Q: What does DFT-r2SCAN give for Ti3MoC3N [Cm, no. 8]?
A: The a-axis length is 5.271 Å, the b-axis length is 3.044 Å, the cell length c is 10.12 Å, the theoretical density is 6.013 g cm⁻³, the average nearest-neighbour interatomic distance is 2.142 Å and the mean interatomic distance between molybdenum and its 6 nearest neighbouring atoms is 2.171 Å.

Q: What does DFT-r2SCAN give for S at the O position (S(O)) (site 5 of 7) in Ba2Ti13O22 [Cmce, no. 64] (1 out of 44)?
A: The a-axis length is 11.70 Å, the b-axis length is 10.07 Å, the cell length c is 14.13 Å, the ⟨dNN⟩ (dopant site, 4-fold coordination) is 2.277 Å and the relative change in volume per atom is 1.700 %.

Q: What does DFT-r2SCAN give for Zr3Ti3GaSb2 [P-62m]?
A: The a-axis length is 7.258 Å, the cell length c is 3.934 Å, the theoretical density is 6.759 g cm⁻³, the average nearest-neighbour interatomic distance is 2.751 Å and the mean interatomic distance between antimony and its 9 nearest neighbouring atoms is 2.930 Å.

Q: What does DFT-r2SCAN give for Pt at the Au position (Pt(Au)) in L21 ZrAu2In (1 out of 16)?
A: The a-axis length is 6.759 Å, the ⟨dNN⟩ (dopant site, 8-fold coordination) is 2.872 Å and the relative change in volume per atom is -0.450 %.

Q: What does DFT-r2SCAN give for Cr at the Sn position (Cr(Sn)) in Cd2SnSe4 [I-4, no. 82] (1 out of 5)?
A: The a-axis length is 5.835 Å, the cell length c is 11.76 Å, the ⟨dNN⟩ (dopant site, 4-fold coordination) is 2.333 Å and the relative change in volume per atom is -1.437 %.

Q: What does DFT-r2SCAN give for Ni7Al [I4/mmm, no. 139]?
A: The a-axis length is 3.502 Å, the cell length c is 14.03 Å, the theoretical density is 8.450 g cm⁻³, the average nearest-neighbour interatomic distance is 2.450 Å and the minimum nearest-neighbour distance is 2.441 Å.

Task: estimate the DFT-r2SCAN result for AgCuSn [F-43m].
Answer: a-axis length 6.124 Å, theoretical density 8.390 g cm⁻³, average nearest-neighbour interatomic distance 2.652 Å and minimum nearest-neighbour distance 2.652 Å

Task: estimate the DFT-PBEsol result for Pb5CdSe3Te3 [P1, no. 1].
Answer: a-axis length 4.379 Å, b-axis length 7.590 Å and cell length c 11.58 Å

In experiments on LaFe3B4O12 (R32), a = 9.592, c = 7.597 Å (diffraction).
Q: What does DFT-HSE06 give for LaFe3B4O12 [R32] (remark: not the ground state)?
A: The a-axis length is 9.618 Å and the cell length c is 7.685 Å.

Task: estimate the DFT-r2SCAN result for Na substituting for Ag in Ag2HgGeSe2Te2 [C2] (1 in 8).
Answer: a-axis length 13.76 Å, b-axis length 6.153 Å, cell length c 6.105 Å, ⟨dNN⟩ (dopant site, 4-fold coordination) 2.900 Å and relative change in volume per atom 0.647 %

Task: estimate the DFT-r2SCAN result for Zr6MnZn5 [Immm, no. 71].
Answer: a-axis length 4.674 Å, b-axis length 6.621 Å, cell length c 13.95 Å, theoretical density 7.150 g cm⁻³, average nearest-neighbour interatomic distance 2.818 Å and mean interatomic distance between zirconium and its 14 nearest neighbouring atoms 3.049 Å

Q: What does DFT-r2SCAN give for Co substituting for Hg in zinc-blende HgSe [F-43m] (3.7% Co)?
A: The a-axis length is 6.160 Å, the ⟨dNN⟩ (dopant site, 4-fold coordination) is 2.441 Å and the relative change in volume per atom is -1.137 %.

Q: What does DFT-r2SCAN give for Ta2Ru3IrAl2 [P4mm]?
A: The a-axis length is 3.071 Å, the cell length c is 12.36 Å, the theoretical density is 12.98 g cm⁻³, the average nearest-neighbour interatomic distance is 2.637 Å and the minimum nearest-neighbour distance is 2.617 Å.

Task: estimate the DFT-r2SCAN result for S at the O position (S(O)) in rutile VO2 [P42/mnm, no. 136] (1 out of 16).
Answer: a-axis length 4.817 Å, cell length c 2.880 Å, ⟨dNN⟩ (dopant site, 3-fold coordination) 2.352 Å and relative change in volume per atom 13.07 %

Q: What does DFT-r2SCAN give for W2MoN3 [C2, no. 5]?
A: The a-axis length is 8.567 Å, the b-axis length is 4.946 Å and the cell length c is 6.425 Å.

Q: What does DFT-r2SCAN give for RhIn2 [Fm-3m, no. 225]?
A: The a-axis length is 6.321 Å, the theoretical density is 8.747 g cm⁻³, the average nearest-neighbour interatomic distance is 2.737 Å and the minimum nearest-neighbour distance is 2.737 Å.

Task: estimate the DFT-r2SCAN result for O at the S position (O(S)) in zinc-blende HgS (dopant: O, 6.25%).
Answer: a-axis length 5.880 Å, ⟨dNN⟩ (dopant site, 4-fold coordination) 2.295 Å and relative change in volume per atom -2.454 %

Q: What does DFT-r2SCAN give for FeAlO4 [I41md, no. 109] (remark: not the ground state)?
A: The a-axis length is 6.180 Å and the cell length c is 5.607 Å.

Task: estimate the DFT-HSE06 result for C at the N position (C(N)) (site 6 of 8) in ZnN6 [C2, no. 5] (dopant: C, 2.08%).
Answer: a-axis length 11.17 Å, b-axis length 5.791 Å, cell length c 7.294 Å, mean separation between the doped site and its nearest neighbour (NN) 1.187 Å and relative change in volume per atom 0.263 %

Task: estimate the DFT-r2SCAN result for Sb at the Sn position (Sb(Sn)) (site 2 of 3) in LuMn6Sn6 [P6/mmm, no. 191] (1 out of 18).
Answer: a-axis length 5.645 Å, cell length c 9.124 Å, ⟨dNN⟩ (dopant site, 6-fold coordination) 2.819 Å and relative change in volume per atom -0.222 %

Q: What does DFT-r2SCAN give for Bi at the Cu position (Bi(Cu)) in orthorhombic Cu2GeSe3 [Imm2, no. 44] (1 out of 10)?
A: The a-axis length is 4.203 Å, the b-axis length is 11.77 Å, the cell length c is 5.452 Å, the ⟨dNN⟩ (dopant site, 4-fold coordination) is 2.853 Å and the relative change in volume per atom is 4.201 %.

Q: What does DFT-r2SCAN give for V5Mn6Ga [C2/m, no. 12] (remark: doubtful)?
A: The a-axis length is 7.316 Å, the b-axis length is 12.70 Å and the cell length c is 4.234 Å.

Q: What does DFT-r2SCAN give for Zr at the Nb position (Zr(Nb)) in TaNbW2 [F-43m, no. 216] (1 out of 8)?
A: The a-axis length is 6.458 Å, the ⟨dNN⟩ (dopant site, 8-fold coordination) is 2.833 Å and the relative change in volume per atom is 0.632 %.

Q: What does DFT-PBEsol give for Mn at the Co position (Mn(Co)) in TiRhCoIn [I-4m2, no. 119] (1 out of 8)?
A: The a-axis length is 4.343 Å, the cell length c is 6.139 Å, the ⟨dNN⟩ (dopant site, 8-fold coordination) is 2.649 Å and the relative change in volume per atom is -0.134 %.

Q: What does DFT-r2SCAN give for Cr at the Cu position (Cr(Cu)) (site 1 of 2) in kesterite Cu2ZnSnSe4 [I-4, no. 82] (1 out of 8)?
A: The a-axis length is 5.725 Å, the cell length c is 11.46 Å, the ⟨dNN⟩ (dopant site, 4-fold coordination) is 2.531 Å and the relative change in volume per atom is 1.506 %.

Task: estimate the DFT-HSE06 result for P at the Bi position (P(Bi)) in Ca4BiTe2Br [I4/mmm, no. 139] (1 out of 5).
Answer: a-axis length 6.298 Å, cell length c 12.88 Å, ⟨dNN⟩ (dopant site, 6-fold coordination) 2.931 Å and relative change in volume per atom -1.528 %

Task: estimate the DFT-PBEsol result for Zn at the Pd position (Zn(Pd)) (site 3 of 3) in Co4Pd3Ni3 [P3m1, no. 156] (dopant: Zn, 16.7%).
Answer: a-axis length 2.575 Å, cell length c 20.48 Å, ⟨dNN⟩ (dopant site, 12-fold coordination) 2.588 Å and relative change in volume per atom -0.958 %

Q: What does DFT-PBEsol give for Pt2PdF9 [P321]?
A: The a-axis length is 5.321 Å and the cell length c is 7.285 Å.

Task: estimate the DFT-r2SCAN result for HfZrO4 [I41/amd, no. 141].
Answer: a-axis length 5.063 Å and cell length c 10.12 Å

Task: estimate the DFT-PBEsol result for TiTaMnIr [F-43m].
Answer: a-axis length 6.125 Å, theoretical density 13.76 g cm⁻³, average nearest-neighbour interatomic distance 2.652 Å and minimum nearest-neighbour distance 2.652 Å

Task: estimate the r2SCAN+D3(BJ) result for Ti2SnS6 [P-31m].
Answer: a-axis length 6.077 Å and cell length c 5.783 Å

Task: estimate the DFT-r2SCAN result for Se at the Si position (Se(Si)) in Si2CN4 [Pc, no. 7] (1 out of 8).
Answer: a-axis length 7.185 Å, b-axis length 5.439 Å, cell length c 4.873 Å, ⟨dNN⟩ (dopant site, 4-fold coordination) 1.978 Å and relative change in volume per atom -1.618 %